Computed values

Task: estimate the PBEsol result for tetragonal La2AsPO8 in I-4 (+2% uniaxial strain along [100]).
Answer: volume 12.8 Å³/atom

Task: estimate the LDA result for cubic AsS in Fm-3m.
Answer: volume 18.5 Å³/atom
Experimentally, AsS (P21/c) has a volume of 25.09 Å³/atom (293 K, diffraction).